First-principles data

DFT (r2SCAN) run on Y4Ni2InGe4 in C2/m finished: indium 5p occupation number per atom = 2.1, occupied In 5p band center relative to the Fermi level = -2.88 eV, germanium 4s occupation number per atom = 1.3, occupied Ge 4s band center relative to the Fermi level = -8.96 eV, germanium 4p occupation number per atom = 3.1, occupied Ge 4p band center relative to the Fermi level = -2.93 eV
DFT (r2SCAN) run on Cu₃SeS in P6₃mc finished: D(E_F) = 0.57 per eV per atom
DFT (r2SCAN) run on Ba₂SrF₈ in C2/m finished: bandgap pressure coefficient α_P = -27.6 meV/GPa, theoretical change in band gap per unit volumetric strain = 1.53 eV, theoretical change in the smallest direct energy gap per unit volumetric strain = 1.52 eV, relative change in magnetic moment per unit volumetric strain, (dM/M)/(dV/V) = 0.03, bulk modulus −V(∂P/∂V) = 55.6 GPa
DFT (r2SCAN) run on SrP₂O₆ in P-1 finished: hole effective mass at 19° from the b axis = 2.8 m₀, hole effective mass m_h* at 14° from the (001) normal = 5.6 m₀, hole effective mass at 20 degrees from the direction perpendicular to the bc plane = 16 m₀
DFT (r2SCAN) run on MgRhZn2 in P4/mmm finished: Bader partial charge averaged over Mg sites = 1.59 e, Bader partial charge averaged over Rh sites = -1.18 e, Bader partial charge averaged over Zn sites = -0.20 e
hybrid DFT (HSE06) run on K₂PdBr₂Cl₂ in Cmmm finished: theoretical minimum direct energy gap = 2.52 eV, theoretical band-gap energy (incl. SOC) = 2.47 eV
DFT (r2SCAN) run on Cs₂AmNb₂O₇ in Cmcm finished: cesium 5p occupation number per atom = 5.9, occupied Cs 5p band center relative to the Fermi level = -10.11 eV, americium 6d occupation number per atom = 0.9, occupied Am 6d band center relative to the Fermi level = -5.56 eV, americium 5f occupation number per atom = 6.6, occupied Am 5f band center relative to the Fermi level = -0.41 eV
DFT (r2SCAN) run on Ca₃MgNi₈ in R3m finished: average QTAIM atomic volume of Ca = 12.2 Å^3, average QTAIM atomic volume of Mg = 6.3 Å^3, average QTAIM atomic volume of Ni = 16.4 Å^3
hybrid DFT (HSE06) run on Cu2Mg7O9 in P-1 finished: size of the largest magnetic moment inside any copper atomic sphere = 0.74 μ_B
DFT (r2SCAN) run on CaH4As2O8 in P-1 finished: elastic stiffness C11 = 93.5 GPa, elastic stiffness C12 = 27.8 GPa, elastic stiffness C13 = 40.1 GPa, elastic stiffness C22 = 72.0 GPa, elastic stiffness C23 = 29.5 GPa, elastic stiffness C33 = 73.2 GPa
DFT (r2SCAN) run on L12 Ni3Pd in Pm-3m finished: J_s = 0.67 T, spin polarization at the Fermi level = -78 % [measured: Ni0.75Pd0.25 (alloy, Fm-3m): saturation moment per atom 0.59 μB]
r2SCAN + SOC run on C₁₀H₆BrN₃S in P-1 finished: r2SCAN band gap with spin-orbit coupling = 2.51 eV
r2SCAN+rVV10 run on LaAuSb₂ in I4/mmm finished: plasma frequency = 4.44 eV, √⟨v_F²⟩ = 9.40 ×10⁵ m/s, ρ_0λ product = 26.1 ×10⁻¹⁶ Ω m², smallest principal plasma frequency = 1.42 eV, ω_p,max = 5.34 eV, electrical resistivity times electron mean free path (ρ·λ) for transport along the best axis = 18.4 ×10⁻¹⁶ Ω m²
r2SCAN+rVV10 run on HfSnS₃ in Pnma finished: elastic stiffness C44 = 17.5 GPa, elastic stiffness C55 = 21.9 GPa, elastic stiffness C66 = 31.7 GPa
DFT (r2SCAN) run on Ni₁₃Pd₂ in P-1 finished: Bader partial charge averaged over Ni sites = 0.05 e, Bader partial charge averaged over Pd sites = -0.30 e
DFT (r2SCAN) run on HfTiB₃ in Cmcm finished: Bader partial charge averaged over Hf sites = 1.71 e, Bader partial charge averaged over Ti sites = 1.31 e, Bader partial charge averaged over B sites = -1.01 e
r2SCAN+rVV10 run on Y₅RhTe₄ in I4/mmm finished: volume-normalized absorption cross section of a small nanosphere in water (400–700 nm) = 9.4 μm²/μm³, volume-normalized absorption cross section of a small nanosphere in water (700–1350 nm) = 15 μm²/μm³
DFT (r2SCAN) run on Sc₃Ni₈Al in R3m finished: V_zz at the Al nucleus = -0.06 ×10²¹ V/m², η of the EFG at Al = 0.00, abs(C_Q) for Al = 0.199 MHz, highest ν_NQR(Al) = 0.060 MHz
r2SCAN+U run on RbIn2CrF6 in Pnnm finished: abs(C_Q) for In = 192 MHz, highest ν_NQR(In) = 31.9 MHz, V_zz at the Cr nucleus = 0.44 ×10²¹ V/m², η of the EFG at Cr = 0.50, abs(C_Q) for Cr = 1.60 MHz, highest ν_NQR(Cr) = 0.830 MHz
DFT (r2SCAN) run on BaLaAu₄ in I-4m2 finished: optical reflectivity R at 450 nm = 47 %, optical reflectivity R at 550 nm = 50 %, optical reflectivity R at 633 nm = 52 %, optical reflectivity R at 650 nm = 51 %
DFT (r2SCAN) run on LaFeSiN in P4/nmm finished: Bader partial charge averaged over La sites = 1.76 e, Bader partial charge averaged over Fe sites = -0.03 e, Bader partial charge averaged over Si sites = 0.33 e, Bader partial charge averaged over N sites = -2.06 e
DFT (r2SCAN) run on CaRh₃Zn₂ in P6/mmm finished: bandwidth of hyperbolic dispersion = 0.00 eV, average interband ε₂ between 800 and 2500 nm = 61
r2SCAN+U run on Ba₃Mn₂RuO₉ in R3m finished: m*_DOS (electrons) = 7.9 m₀, N_c at 300 K = 5.6e+20 cm^-3, energy distance to the next-lowest conduction band with the same spin orientation = 0.03 eV, hole effective mass m_p* = 8.1 m₀, density of states effective mass of holes = 7.2 m₀, effective density of states at the valence band edge at 300 K = 4.8e+20 cm^-3
r2SCAN + SOC run on YbHAt in P4/nmm finished: r2SCAN band gap with spin-orbit coupling = 0.15 eV
r2SCAN+U run on Rb₂Co₂PaO₆ in Cm finished: hole effective mass along the b axis = 1.6 m₀, effective hole mass along a direction 3° from the a axis = 13 m₀
DFT (r2SCAN) run on Ba₇Ru₄O₁₅Br₂ in R-3m finished: D(E_F) = 0.079 per eV per atom
r2SCAN+rVV10 shifted to the HSE06 gap run on LaYSe₃ in Pmmn finished: zero-frequency electronic refractive index = 2.77, high-frequency dielectric constant = 7.69, n(589 nm) = 3.07, long-wavelength Δn = 0.058, birefringence Δn at 589 nm = 0.033, direct absorption edge (α = 1 μm⁻¹) = 1.49 eV
DFT (r2SCAN) run on Bi₃InTa₄O₁₆ in P1 finished: energy above the hull (EAH) = 29 meV per atom, atomisation energy per atom = 6.05 eV/atom, mass density = 9.06 g/cm^3, ΔH_f (incl. SOC) = -2.382 eV/atom
r2SCAN+U run on NiGa₂TeO₆ in C2/c finished: paramagnetic Curie temperature θ_p = 0.17 K
DFT (r2SCAN) run on TiTaMo₂ in Fm-3m finished: ΔE_f = -0.10 eV/atom
DFT (r2SCAN) run on Mg₂Rh₃Ga in Cmmm finished: average QTAIM atomic volume of Mg = 5.0 Å^3, average QTAIM atomic volume of Rh = 21.2 Å^3, average QTAIM atomic volume of Ga = 11.7 Å^3
DFT (r2SCAN) run on K₃PaNb₂O₉ in P-3m1 finished: nearest-neighbour bond length d(Nb–O) = 1.99 angstrom, nearest-neighbour bond length d(Pa–O) = 2.17 angstrom, nearest-neighbour bond length d(K–O) = 2.89 angstrom